{"formula": "tetragonal HgZnTe₂ (mercury zinc telluride)", "sg": "I-42d", "xc": "HSE06+D3", "calculated minimum direct energy gap [eV]": 1.17, "calculated E_g^SOC [eV]": 0.87, "ρ [g/cm³]": 7.15, "energy relative to competing phases [meV per atom]": 2}
{"formula": "tetragonal BaSnGeSbAs", "sg": "P4₂", "xc": "HSE06 hybrid DFT", "calculated minimum direct energy gap [eV]": 0.66, "ρ [g/cm³]": 5.49, "energy relative to competing phases [meV per atom]": 52}
{"formula": "orthorhombic Cd₄PTe₂I", "sg": "Pmn2₁", "xc": "r2SCAN+rVV10", "calculated minimum direct energy gap [eV]": 1.32}
{"formula": "tetragonal vanadium oxyphosphate", "sg": "P4/nmm", "xc": "r2SCAN meta-GGA", "calculated minimum direct energy gap [eV]": 2.00}
{"formula": "tetragonal silicon dioxide", "sg": "I-42d", "experiment": "SiO2 (P42/mnm): optical gap 8.75 eV (single crystal, 290 K, optical absorption threshold)", "xc": "HSE06 hybrid DFT", "calculated minimum direct energy gap [eV]": 7.71}
{"formula": "CsZr2Ti3NbO13", "sg": "P21/m", "xc": "HSE06 hybrid DFT", "calculated minimum direct energy gap [eV]": 4.87, "calculated E_g^SOC [eV]": 4.74, "ρ [g/cm³]": 4.36, "energy relative to competing phases [meV per atom]": 73}
{"formula": "tetragonal GdYH₂O₂", "sg": "I-42d", "xc": "HSE06 hybrid DFT", "calculated minimum direct energy gap [eV]": 4.97, "calculated E_g^SOC [eV]": 4.77}
{"formula": "monoclinic Cu₅MgGe₂O₈", "sg": "C2/m", "xc": "HSE06 hybrid DFT", "calculated minimum direct energy gap [eV]": 2.49}